Calculated properties

[DFT-r2SCAN] Li9Si4 (P63/mmc, hexagonal): density of electronic states g(E) within roughly 0.4 eV on either side of the Fermi level = 0.199 states/eV per atom
[DFT-PBE] wurtzite CuI (remark: without LO-TO splitting): highest phonon wavenumber at q = 0 (without LO–TO splitting) = 136 1/cm [expt.: CuI (F-43m): highest zone-centre phonon 133 cm⁻¹ (single crystal, 80 K, Raman)]
[MACE-MPA-0 (machine-learned potential)] Ga2AlN3 (Cc, monoclinic): energy per atom referenced to the Imm2 atomic arrangement = -0.204 meV atom⁻¹
[PET-OMAD-S (machine-learned potential)] TaWC2 (P4/mmm, tetragonal): energy per atom referenced to the R-3m atomic arrangement = 21.35 meV atom⁻¹